Simulation summary

## orthorhombic MoWGe$_{2}$Si$_{2}$ (Cmmm), (010) slab, 12.1 Å thin film
PBE results
mean NN distance: 2.592 Å
film thickness t from the outermost nuclear positions: 11.31 Å
minimum atomic pair distance r$_{min}$: 2.415 Å

## orthorhombic VTaH (Fdd2), (010) slab, 9.1 Å thin film
PBE results
work function Φ: 4.41 eV

## rhombohedral InY$_{3}$N$_{4}$ (R-3m), substitutional tin on the yttrium site (site 1 of 2), 1/12 substitution
r2SCAN results
substitution energy E$_{sub}$: 5.25 eV

## Ge2Si3C3Sn2 (R3m), (11-20) surface, 3.6 Å film
r2SCAN results
IP: 4.99 eV

## monoclinic W$_{2}$Se$_{3}$S (Cm), two-dimensional (2D) nanosheet, 2L
PBE results
remark: doubtful
IP: 4.68 eV

## orthorhombic PtS$_{2}$ (Pnnm), (001) slab, 5.5 Å thin film
PBEsol results
mean density of states in a window of roughly ±0.2 eV centred on E$_{F}$: 0.598 states/eV per atom

## NaLiS2 (C2/m), (010) surface, 9.2 Å film
PET-OMat-S (machine-learned potential) results
specific surface energy: 0.37 J m⁻²

## NbMoS4 (Cm)
revPBE results
theoretical E$_{gap}$: 0.00 eV

## 2H-SnS2 (P-3m1), sheet, 1 layer
r2SCAN results
theoretical minimum direct band gap: 2.170 eV
measured: bulk SnS2 (P-3m1): smallest direct gap = 2.88 eV (optical measurement)

## trigonal Mo$_{3}$TiCN$_{3}$ (P3m1), neutral antisite titanium on the molybdenum sublattice (site 3 of 3), 32 atoms per supercell
PBEsol results
mean density of states in a window of roughly ±0.4 eV centred on E$_{F}$: 0.332 states/eV per atom

## ZrTiN2 (P4/mmm), neutral Zr-on-Ti antisite, 32-atom cell, from the pure elements
PBE results
remark: doubtful: it includes the strain energy of another functional's geometry
ΔE$_{f}$: 0.15 eV

## monoclinic TiHf$_{2}$S$_{6}$ (C2/m), two-dimensional (2D) nanosheet, 2L
r2SCAN+D3(BJ) results
CBM depth below vacuum: 5.63 eV